Simulation summary

| Crystal | Symmetry | Case | Method | Remark | Calculated band gap [eV] | observed |
|---|---|---|---|---|---|---|
| Ta4Se3S5 | P3m1 | - | optB88-vdW | - | 0.00 | - |
| HgZn2SeTe2 | Imm2 | - | PBEsol | - | 0.20 | - |
| CoPdNi2 | R3m | +2.4% biaxial strain in the (0001) plane, other dimensions held | HSE06 | - | 0.00 | - |
| Sr2GeSe4 | Ama2 | -2.25% biaxial strain in the (001) plane | HSE06 | - | 2.60 | unstrained Sr2GeSe4 (Ama2): band gap = 2.0 eV (optical) |
| BaLaNiO4 | I4mm | - | HSE06 | doubtful: the run may have ended in a false, metastable or unconverged electronic or spin state | 0.00 | - |
| V3O4 | I4/mmm | - | rVV10 | doubtful | 0.00 | - |
| KGaGeSeS3 | P1 | - | LDA | - | 2.28 | - |
| ZrSi2N4 | R3m | on the lattice of ZrGe2N4 | rVV10 | - | 1.76 | - |
| SnTiS2Se2 | P3m1 | at 6 GPa | r2SCAN+rVV10 | - | 0.00 | - |
| γ′-TiCo3 | - | -2.4% biaxial strain in the (110) plane | MS-B86bl | doubtful | 0.00 | - |
| L12 Fe3Pt | Pm-3m | -1.2% biaxial strain in the (110) plane | TM | - | 0.00 | - |
| Be4Te3Se | Amm2 | - | HLE16 | - | 2.86 | - |
| Ti2NiAu | P4mm | +1.2% biaxial strain in the (100) plane | HSE06 | - | 0.00 | - |
| IrCuAl4 | I422 | - | AM05 | - | 0.00 | - |
| Ca2In2I3Cl3 | Cm | - | evGW@r2SCAN | - | 5.10 | - |
| Cs2ZrCl6 (cesium zirconium chloride) | P-3m1 | +0.5% uniaxial strain along [1-100] | HSE12+SOC | - | 5.48 | Cs2ZrCl6 (Fm-3m): optical gap = 4.77 eV (nanostructure, UV-visible absorption onset) |